{"compound": "Ruddlesden-Popper Al₂O₇Sm₂Sr", "method": "DFT (r2SCAN)", "remark": "4f levels left out", "gap slope with pressure [meV/GPa]": -6.9, "calculated gap slope with log volume [eV]": 1.30, "calculated least direct gap slope with log volume [eV]": 1.41, "hydrostatic bulk modulus [GPa]": 189, "experiment": "bulk modulus 159.8 GPa (polycrystal, sound velocity)"}
{"compound": "AgBa₆In₂N", "space_group": "P2₁/c", "method": "DFT (r2SCAN)", "states at the Fermi level [per eV per atom]": 0.42}